Calculated properties

formula & symmetry & method & atomic volume [A^3/atom] & measured \\
\hline
MoMnBr$_6$ & P312 & r²SCAN+U+rVV10 & 28 & - \\
rubidium indium diselenide & R$\bar{3}$m & r²SCAN+rVV10 & 28 & RbInSe2 (C2/c): volume = 32.77 Å³/atom (diffraction) \\